According to GW (G₀W₀@r2SCAN), Ba₃HgCd₅P₆ [P31m] (start: r²SCAN) has a theoretical band gap of 1.2 eV.
According to DFT (PBE), CsKSe [R3̄m] has a magnetic moment of 0.0 μB per atom.
At the r2SCAN+U level, Lu₂NiTiO₆ [R3] shows a formation energy of -3.2 eV per atom.
According to r2SCAN+U, V3O7 [P-1] has a formation energy of -2.3 eV per atom. Measurements on V3O7 (C2/c) find a formation enthalpy of -2.4127 eV/atom (298 K).
According to r2SCAN meta-GGA, B2 MgAu [Pm-3m] has a density of 10.50 g/cm³, a cohesive energy of 3.18 eV/atom and a states at Fermi level of 0.27 per eV per atom.
According to r2SCAN meta-GGA, NdRhIn₅ [P4/mmm] has a formation energy of -0.6 eV per atom.
According to DFT (PBE), RbLiCl₂ [Cmcm] has a density of 2.43 g/cm³, an energy above competing phases of 3 meV/atom and a cohesive energy of 3.24 eV/atom.
At the r2SCAN+U level, Li₂VF₄ [Cmmm] shows a magnetic moment of 0.0 μB per atom.
At the DFT (PBE) level, GdB₄ [P4/mbm] shows a density of 6.46 g/cm³, a cohesive energy of 6.34 eV/atom and a states at Fermi level of 0.12 per eV per atom. In the lab, it shows a density of 6.48 g/cm³.
At the HSEsol level, AgBr₂ [C2/m] shows a theoretical band gap of 2.0 eV.
According to DFT (PBE), Co₂B [I4/mcm] has a formation energy of -0.2 eV per atom.
According to HSE06 hybrid DFT, LuGaO₃ [R3̄] has a theoretical least direct gap of 5.75 eV and a density of 8.41 g/cm³. In experiments on LuGaO3 (phase not stated), the density is 8.8 g/cm³.
At the r2SCAN meta-GGA level, LiHfSe₂ [P6₃/mmc] shows a density of 7.22 g/cm³, an energy above competing phases of -18 meV/atom, a cohesive energy of 4.72 eV/atom and a states at Fermi level of 0.22 per eV per atom.
At the r2SCAN meta-GGA level, Fe₄Co₄Rh [P4/mbm] shows a formation energy of -0.2 eV per atom.
According to r2SCAN meta-GGA, Tl2GeS3 [P-1] has a formation energy of -0.5 eV per atom.
At the HSE06 hybrid DFT level, KH₂F₃ [P3₁21] shows a theoretical least direct gap of 9.36 eV.
According to AFQMC on cohesion (against r2SCAN), spinel Sn3N4 [Fd-3m] has a correction by AFQMC to the cohesive energy of 0.13 eV per atom.
At the r2SCAN meta-GGA level, CaRuGe₄ [I4/mcm] shows a magnetic moment of 0.0 μB per atom.
At the r2SCAN meta-GGA level, NaOsO₃ [R3̄c] shows a bulk modulus of 184 GPa. When NaOsO3 (orthorhombic perovskite, Pnma) is measured, the bulk modulus is 152 GPa (synchrotron XRD compression to 41 GPa).
According to HSEsol, BeP₂ [Pna2₁] has a theoretical band gap of 1.9 eV.
According to DD-r2SCANH with spin-orbit coupling, Sr₂InTaO₆ [P2₁/c] has a theoretical band gap of 6.9 eV. Experiment gives it a band gap of 3.84 eV (powder, diffuse reflectance).
According to r2SCAN+D4, AsI2F3 [I-4] has a magnetic moment of 0.0 μB per atom.
At the r2SCAN+rVV10 level, LiMo₂S₄F [P3̄m1] shows a magnetic moment of 0.0 μB per atom.
According to a fit to the RPA's screening (on r2SCAN's bands), SrAgAs [P6₃/mmc] has an inverse range of the screening of 1.24 Å⁻¹.